Calculated properties

Within HSE06, TiV2Fe in Immm is found to have a computed band gap of 0.00 eV.
GePb8C3 in P3m1 (-1% biaxial strain in the (0001) plane) was studied in rev-vdW-DF2, where its computed band gap equals 0.00 eV.
Within revTPSS, BaTiSb₂ in Cmcm (cell parameters taken from BaTiBi₂) is found to have a computed band gap of 0.00 eV.
Within HSE06, BiNbO4 in I41/a (on the lattice of BiVO4) is found to have a computed band gap of 3.98 eV. When BiNbO4 (Pnna) is measured, the optical gap is 3.08 eV (at an unstated temperature, by diffuse reflectance, on a polycrystal).
SnVMoS6 in P3m1 (at 3 GPa) was studied in rev-vdW-DF2, where its computed band gap equals 0.00 eV.
ScCl3 in P21/c (at 8 GPa) was studied in evGW0@PBEsol, where its computed band gap equals 5.19 eV.
ScCu₄As₂ in P4₂/mnm was studied in HSE12s, where its computed band gap equals 0.00 eV.
Within DSH, monoclinic zinc tungstate is found to have a computed band gap of 5.24 eV.
Within DSH, Ca₅P₈ in C2/m ((001)-plane biaxial strain: +1%) is found to have a computed band gap of 2.01 eV.
BaCaCuZn₄Ge₃ in P4̄m2 (biaxially strained by +3% in the (001) plane, cell otherwise fixed) was studied in r2SCAN, where its computed band gap equals 0.00 eV.
NbW₂Ge₂Si₄ in Fmm2 (-2.25% uniaxial deformation along [010]) was studied in HSE12+SOC, where its computed band gap equals 0.00 eV.
CdMgSeTe in Pmn21 was studied in r2SCAN, where its computed band gap equals 1.59 eV.
W₂Mn₄GeSi in P4/mmm was studied in HSE06, where its computed band gap equals 0.00 eV.
Cd₃Hg₂S₃Te₂ in I4̄m2 (+1.2% uniaxial deformation along [001]) was studied in HSE06, where its computed band gap equals 0.68 eV.
Within HSE06, neptunium disilicide in C2/c ((001)-plane biaxial strain: +3%) is found to have a computed band gap of 0.00 eV.
Within HSE06, ordered Sn₀.₂Ge₀.₄Si₀.₄ in Imm2 (+1.5% uniaxial deformation along [100]) is found to have a computed band gap of 0.47 eV.